W2S3Te [Imm2] by MACE-MPA-0+D3(BJ) (machine-learned potential) (remark: without LO-TO splitting) -> maximum zone-center phonon frequency (no LO-TO splitting) 424 cm⁻¹
CaN2 [I4/mmm] by rev-vdW-DF2 (remark: without LO-TO splitting) -> maximum zone-center phonon frequency (no LO-TO splitting) 1499 cm⁻¹
TeSO6 [R-3], pressurized to 1.5 GPa by DFT-PBEsol (remark: without LO-TO splitting) -> maximum zone-center phonon frequency (no LO-TO splitting) 782 cm⁻¹
tungsten(IV) sulfide (WS2) [P6_3/mmc], +1.5% uniaxial strain parallel to [1-100] by GFN1-xTB (tight binding) (remark: without LO-TO splitting) -> maximum zone-center phonon frequency (no LO-TO splitting) 446 cm⁻¹ [expt.: WS2 (P63/mmc): highest zone-centre phonon = 438 cm⁻¹ (at 300 K, by infrared reflectance, on a pressed pellet)]
CoNi3Ge2Si2 [Pm] by PET-OMat-S (machine-learned potential) (remark: without LO-TO splitting) -> maximum zone-center phonon frequency (no LO-TO splitting) 391 cm⁻¹
ordered ZnSe0.5Te0.5 [R3m] by DFT-PBEsol (remark: without LO-TO splitting) -> maximum zone-center phonon frequency (no LO-TO splitting) 212 cm⁻¹
niobium monophosphide (NbP) [I4_1md], +1% equibiaxial strain in (001), other strain components zero by PET-OMat-S (machine-learned potential) (remark: without LO-TO splitting) -> maximum zone-center phonon frequency (no LO-TO splitting) 357 cm⁻¹ [expt.: unstrained NbP (I41md): highest zone-centre phonon = 391 cm⁻¹ (single crystal, Raman at room temperature)]
VW2MoSi8 [Cmmm] by PET-OMat-S (machine-learned potential) (remark: without LO-TO splitting) -> maximum zone-center phonon frequency (no LO-TO splitting) 437 cm⁻¹
CdF2, sheet, +3.2% uniaxial strain along a shortest lattice vector by DFT-r2SCAN (remark: without LO-TO splitting) -> maximum zone-center phonon frequency (no LO-TO splitting) 325 cm⁻¹
cubic KPbCl3 by vdW-DF-cx (remark: without LO-TO splitting) -> maximum zone-center phonon frequency (no LO-TO splitting) 187 cm⁻¹
Ni4GaAl7 [R3m] by MACE-MPA-0 (machine-learned potential) (remark: without LO-TO splitting) -> maximum zone-center phonon frequency (no LO-TO splitting) 299 cm⁻¹
ordered In0.5Ga0.5S0.5Se0.5 [P-6m2], +1.5% equibiaxial strain in (0001), other strain components zero by PET-OMAD-S+D3(BJ) (machine-learned potential) (remark: without LO-TO splitting) -> maximum zone-center phonon frequency (no LO-TO splitting) 314 cm⁻¹
Bi2Pd intermetallic [I4/mmm], -1.2% biaxial strain parallel to (001) by DFT (LDA) (remark: without LO-TO splitting) -> maximum zone-center phonon frequency (no LO-TO splitting) 117 cm⁻¹
vanadium cobalt silicide VCo2Si6 [P-3m1] by MACE-MPA-0 (machine-learned potential) (remark: without LO-TO splitting) -> maximum zone-center phonon frequency (no LO-TO splitting) 370 cm⁻¹
HgSrN [P42/mmc] by PET-MAD-S 1.6 (machine-learned potential) (remark: without LO-TO splitting) -> maximum zone-center phonon frequency (no LO-TO splitting) 516 cm⁻¹
zinc-blende HgSe [F-43m], +2.4% biaxial strain in the (111) plane by DFT-PBE (remark: without LO-TO splitting) -> maximum zone-center phonon frequency (no LO-TO splitting) 108 cm⁻¹ [expt.: unstrained HgSe (F-43m): highest zone-centre phonon = 132 cm⁻¹ (far-infrared reflectivity)]
elemental ruthenium (Ru) by GFN1-xTB (tight binding) (remark: without LO-TO splitting) -> maximum zone-center phonon frequency (no LO-TO splitting) 197 cm⁻¹
ZrTa3Si4 [Pmm2] by PET-OMAD-S (machine-learned potential) (remark: without LO-TO splitting) -> maximum zone-center phonon frequency (no LO-TO splitting) 417 cm⁻¹
GaAlO3 [R-3c] by DFT-PBE (remark: without LO-TO splitting) -> maximum zone-center phonon frequency (no LO-TO splitting) 689 cm⁻¹
gallium mononitride (GaN), 2D sheet by GFN1-xTB (tight binding) (remark: without LO-TO splitting) -> maximum zone-center phonon frequency (no LO-TO splitting) 542 cm⁻¹
Ca2AsF [P-3m1] by PET-MAD-S 1.6 (machine-learned potential) (remark: without LO-TO splitting) -> maximum zone-center phonon frequency (no LO-TO splitting) 254 cm⁻¹
rock-salt zirconium(IV) carbide by PET-OMat-S (machine-learned potential) (remark: without LO-TO splitting) -> maximum zone-center phonon frequency (no LO-TO splitting) 360 cm⁻¹ [expt.: zone-centre TO phonon = 13 THz (zone-centre optical mode, TO and LO not distinguished)]
rock-salt sodium hydride by DFT-r2SCAN (remark: without LO-TO splitting) -> maximum zone-center phonon frequency (no LO-TO splitting) 542 cm⁻¹ [expt.: highest zone-centre phonon = 500.3 cm⁻¹ (powder, zone-centre TO phonon)]
ordered In0.5Ga0.5As0.5Sb0.5 [R3m] by PW91 (remark: without LO-TO splitting) -> maximum zone-center phonon frequency (no LO-TO splitting) 230 cm⁻¹
TiMo intermetallic [Pm-3m], lattice parameters set to WMo values by EAM (force field) (remark: without LO-TO splitting) -> maximum zone-center phonon frequency (no LO-TO splitting) 261 cm⁻¹
Ag2Bi intermetallic [P6/mmm] by DFT-PBE (remark: without LO-TO splitting) -> maximum zone-center phonon frequency (no LO-TO splitting) 120 cm⁻¹
CsCl-type CoGa by DFT-PBEsol (remark: without LO-TO splitting) -> maximum zone-center phonon frequency (no LO-TO splitting) 244 cm⁻¹
lead iron mercury oxide Pb2FeHgO4 [P4/mmm] by PET-OMat-S (machine-learned potential) (remark: without LO-TO splitting) -> maximum zone-center phonon frequency (no LO-TO splitting) 599 cm⁻¹
V2ReRu intermetallic [Fm-3m] by MS2 (remark: without LO-TO splitting) -> maximum zone-center phonon frequency (no LO-TO splitting) 334 cm⁻¹
BaAl4 intermetallic [I4/mmm], pressurized to 6 GPa by DFT-PBEsol (remark: without LO-TO splitting) -> maximum zone-center phonon frequency (no LO-TO splitting) 387 cm⁻¹
ruthenium cobalt platinum silicide Ru2Co2PtSi10 [R3m] by MACE-MPA-0 (machine-learned potential) (remark: without LO-TO splitting) -> maximum zone-center phonon frequency (no LO-TO splitting) 366 cm⁻¹
Mg3SeTe2 [P3m1] by PBE+D3(BJ) (remark: without LO-TO splitting) -> maximum zone-center phonon frequency (no LO-TO splitting) 309 cm⁻¹